Calculated properties

Formula, Symmetry, Case, experiment, Theory, Remark, Result
TiSi5C6, "R3, No. 146", -, -, HSE06, -, theoretical widest gap near the Fermi level 2.742 eV; theoretical gap between filled and empty levels 2.742 eV
Al4PAs3, "Amm2, No. 38", -, -, HSE06@PBE, -, theoretical widest gap near the Fermi level 1.971 eV; theoretical gap between filled and empty levels 1.971 eV
fergusonite gadolinium niobate, -, "substitutional H impurity at the O site (4-fold site), 3.12% H", "undoped GdNbO4 (monoclinic fergusonite, C2/c): band gap 4.93 eV (powder, UV-vis diffuse reflectance)", HSE06, -, theoretical widest gap near the Fermi level 3.393 eV; theoretical gap between filled and empty levels 1.758 eV; net spin moment of the cell 55 μB; largest spin moment on one atom 6.945 μB
SnPt2S2Se4, "C2/m, No. 12", "substitutional As impurity at the Se site (next to 3 Pt), 1 in 12", -, HSE06, -, theoretical widest gap near the Fermi level 0.450 eV; theoretical gap between filled and empty levels 0.000 eV
Na2CdGeSe4, "I-4, No. 82", "neutral Na-on-Cd antisite, 32-atom cell", -, HSE06, -, theoretical widest gap near the Fermi level 2.458 eV; theoretical gap between filled and empty levels 0.000 eV; net spin moment of the cell 0.999 μB; largest spin moment on one atom 0.072 μB
β-sulfur trioxide, -, "substitutional Pt impurity at the S site, 12.5% Pt", -, HSE06+D3, -, theoretical widest gap near the Fermi level 2.307 eV; theoretical gap between filled and empty levels 2.307 eV; net spin moment of the cell 2 μB; largest spin moment on one atom 0.608 μB
InAlPAs, "I212121, No. 24", "substitutional Sb impurity at the As site, 1 in 10", -, r2SCAN, -, theoretical widest gap near the Fermi level 1.591 eV; theoretical gap between filled and empty levels 1.591 eV
InAlO3, "R3, No. 146", "neutral vacancy on the Al sublattice (site 1 of 2), 40-atom cell", -, DD-RSH-CAM, doubtful, theoretical widest gap near the Fermi level 3.268 eV
SrHfO3 (strontium hafnate), "Pnma, No. 62", -, "SrHfO3 (Pnma): band gap 6.1 eV (film, spectroscopic ellipsometry)", WC, -, theoretical widest gap near the Fermi level 4.098 eV; theoretical gap between filled and empty levels 4.098 eV
Mg3ZnO4, "Imm2, No. 44", "substitutional Ga impurity at the Zn site, 1 in 8", -, HSE06, -, theoretical widest gap near the Fermi level 3.947 eV; theoretical gap between filled and empty levels 0.000 eV
alpha-PbO, P4/nmm, "Mo substituting for Pb, 1 in 16", "undoped PbO (tetragonal alpha-PbO (litharge), P4/nmm): band gap 1.8 eV (single crystal, reflectivity)", HSE06, -, theoretical widest gap near the Fermi level 0.980 eV; theoretical gap between filled and empty levels 0.250 eV; net spin moment of the cell 1.998 μB; largest spin moment on one atom 1.704 μB
HP-bismuth oxide, "P31c, No. 159", "substitutional Pd impurity at the Bi site (5-fold site), 12.5% Pd", "undoped Bi2O3 (α, monoclinic, P21/c): band gap 2.8 eV", HSE06, -, theoretical widest gap near the Fermi level 1.916 eV; theoretical gap between filled and empty levels 1.916 eV; net spin moment of the cell 1 μB; largest spin moment on one atom 0.543 μB